compound, space group, case, method, volume per atom [Å3/atom], expt.
PtCuGe2, No. 58, -, PBEsol, 16, -
rock-salt lead selenide, No. 225, (111)-plane biaxial strain: -1%, GFN1-xTB (tight binding), 26, unstrained PbSe (Fm-3m): volume = 28.71 Å³/atom (diffraction)